First-principles data

[DFT (PBE)] antifluorite Na2S (space group Fm-3m), (110) surface, 13.9 Å film: ionization potential = 4.57 eV
[r2SCAN meta-GGA] AuAlGa (space group F-43m): density of states within about 0.4 eV of the Fermi level = 0.281 states/eV per atom, energy of mixing from AuAl2 and AuGa2 in the Fm-3m structure = 2.088 meV/atom
[PET-MAD-S 1.6 (machine-learned potential)] AlB3In2N6 (space group No. 157): highest zone-centre vibration of the computed cell = 1119 cm⁻¹
[HSE06@PBE] w-BN (10-10), 6.6 Å film: computed smallest direct gap = 6.068 eV [experiment: BN (hexagonal (layered), P63/mmc): smallest direct gap 6.42 eV (film, 300 K, photocurrent excitation spectroscopy)]
[DFT (PBEsol)] MgO3Zn2 (space group No. 156): computed widest gap near the Fermi level = 1.139 eV, computed gap between filled and empty levels = 1.139 eV [experiment: MgO3Zn2 (alloy, P63mc): band gap 3.99 eV (film, optical transmission)]
[r2SCAN meta-GGA] C2NbTa (110) (space group No. 123), 8.9 Å film (remark: doubtful: it includes the strain energy of another functional's geometry): surface energy = 1.54 J/m²
[DFT (PBE)] Al2CS (11-20) (space group No. 156), 5.2 Å film: mean distance to the nearest neighbour = 2.005 Å, distance between the film's outermost nuclei = 3.821 Å, shortest distance between two atoms = 1.854 Å
[PBE+D3(BJ)] AlBSb2 (space group No. 160), substitutional germanium impurity at the boron site (GeB), 1 in 7 (remark: doubtful: it includes the strain energy of another functional's geometry): substitution energy = -0.87 eV